- tungsten disulphide (WS<sub>2</sub>) (P6<sub>3</sub>/mmc), +2.4% equibiaxial strain in (0001): r²SCAN+D3(BJ)-ATM (remark: without LO-TO splitting) highest optical phonon frequency at Γ 430 1/cm [lab value: WS2 (P63/mmc): highest zone-centre phonon = 438 cm⁻¹ (at 300 K, by infrared reflectance, on a pressed pellet)]
- AgCdN (P63/mmc): DFT (PBEsol) (remark: without LO-TO splitting) highest optical phonon frequency at Γ 328 1/cm
- BaCuGaH<sub>6</sub> (F-43m): PET-OMat-S (machine-learned potential) (remark: without LO-TO splitting) highest optical phonon frequency at Γ 1029 1/cm
- AsFe<sub>2</sub>IZr<sub>2</sub> (R3m): MACE-MPA-0 (machine-learned potential) (remark: without LO-TO splitting) highest optical phonon frequency at Γ 246 1/cm
- zinc silicon nitride (ZnSiN<sub>2</sub>) (P3m1): DFT (PBEsol) (remark: without LO-TO splitting) highest optical phonon frequency at Γ 1000 1/cm
- HgMg<sub>2</sub>Te<sub>4</sub>Zn (Cm): PET-OMat-S (machine-learned potential) (remark: without LO-TO splitting) highest optical phonon frequency at Γ 255 1/cm
- fluorite-type vanadium dihydride: r2SCAN meta-GGA (remark: without LO-TO splitting) highest optical phonon frequency at Γ 1393 1/cm
- GeSi<sub>3</sub> (R3m), -3% equibiaxial strain in (0001): DFT (PBE) (remark: without LO-TO splitting) highest optical phonon frequency at Γ 511 1/cm [lab value: Si0.75Ge0.25 (diamond-type random alloy, Fd-3m): highest zone-centre phonon = 502 cm⁻¹ (film, 300 K, Raman scattering)]
- germanium(IV) selenide (GeSe<sub>2</sub>) (I-42d), +3% [001] uniaxial strain: DFT (PBE) (remark: without LO-TO splitting) highest optical phonon frequency at Γ 281 1/cm
- AgAu<sub>2</sub>Pd (F-43m): DFT (PBE) (remark: without LO-TO splitting) highest optical phonon frequency at Γ 155 1/cm
- HgSe<sub>2</sub>Zn (R3m), -1% equibiaxial strain in (0001): PET-OMat-S (machine-learned potential) (remark: without LO-TO splitting) highest optical phonon frequency at Γ 195 1/cm
- GaIn<sub>2</sub>Sb<sub>3</sub> (P3m1): RPBE (remark: without LO-TO splitting) highest optical phonon frequency at Γ 194 1/cm
- B2 CuPd (Pm-3m): DFT (PBEsol) (remark: without LO-TO splitting) highest optical phonon frequency at Γ 223 1/cm
- As<sub>3</sub>In<sub>4</sub>P (P-43m), +0.8% equibiaxial strain in (001): PET-OMat-S (machine-learned potential) (remark: without LO-TO splitting) highest optical phonon frequency at Γ 276 1/cm
- PbS<sub>2</sub>Sn (P4/nmm), lattice fixed to that of SnPbSe<sub>2</sub>: PET-OMAD-S (machine-learned potential) (remark: without LO-TO splitting) highest optical phonon frequency at Γ 240 1/cm
- titanium monocarbide (TiC) (P6<sub>3</sub>mc): PET-OMAD-S (machine-learned potential) (remark: without LO-TO splitting) highest optical phonon frequency at Γ 788 1/cm
- CuAu-ordered AsGa<sub>2</sub>P (P-4m2): r2SCAN meta-GGA (remark: without LO-TO splitting) highest optical phonon frequency at Γ 354 1/cm
- Ga2Al4PAs5 (Cm): MACE-MPA-0 (machine-learned potential) (remark: without LO-TO splitting) highest optical phonon frequency at Γ 390 1/cm
- Hg<sub>2</sub>Se<sub>3</sub>Zn (C2): DFT (PBE) (remark: without LO-TO splitting) highest optical phonon frequency at Γ 225 1/cm
- Co<sub>3</sub>Fe<sub>4</sub>Mn (Pm): PET-OMat-S (machine-learned potential) (remark: without LO-TO splitting) highest optical phonon frequency at Γ 309 1/cm
- fluorite-type nickel disilicide, at p = 4.5 GPa: GFN1-xTB (tight binding) (remark: without LO-TO splitting) highest optical phonon frequency at Γ 224 1/cm
- strontium pernitride (SrN<sub>2</sub>) (I4/mmm), lattice fixed to that of CaN<sub>2</sub>: rev-vdW-DF2 (remark: without LO-TO splitting) highest optical phonon frequency at Γ 1596 1/cm
- GeSSe (P3m1): PBE+D3(BJ) (remark: without LO-TO splitting) highest optical phonon frequency at Γ 350 1/cm
- GeSi<sub>4</sub>Sn (P3m1), +1.5% [1-100] uniaxial strain: GFN1-xTB (tight binding) (remark: without LO-TO splitting) highest optical phonon frequency at Γ 420 1/cm
- Al<sub>5</sub>BGa<sub>2</sub>N<sub>8</sub> (P3m1): MACE-MPA-0 (machine-learned potential) (remark: without LO-TO splitting) highest optical phonon frequency at Γ 1077 1/cm
- rock salt lutetium monobismuthide, +1.6% [111] uniaxial strain: DFT (PBEsol) (remark: without LO-TO splitting) highest optical phonon frequency at Γ 121 1/cm
- CaAgAs (P-62m): r2SCAN meta-GGA (remark: without LO-TO splitting) highest optical phonon frequency at Γ 237 1/cm
- TiAu2 (I4/mmm), +1.6% biaxial strain in the (001) plane, other dimensions held: r2SCAN meta-GGA (remark: without LO-TO splitting) highest optical phonon frequency at Γ 209 1/cm
- GaKO<sub>4</sub>Si (P6<sub>3</sub>): DFT (PBEsol) (remark: without LO-TO splitting) highest optical phonon frequency at Γ 1079 1/cm
- GeSi<sub>2</sub> (Imm2): GFN1-xTB (tight binding) (remark: without LO-TO splitting) highest optical phonon frequency at Γ 434 1/cm
- MnLi (Pm-3m): DFT (PBEsol) (remark: not the ground state; without LO-TO splitting) highest optical phonon frequency at Γ 411 1/cm
- S<sub>4</sub>VW, two-dimensional crystal: DFT (PBEsol) (remark: without LO-TO splitting) highest optical phonon frequency at Γ 431 1/cm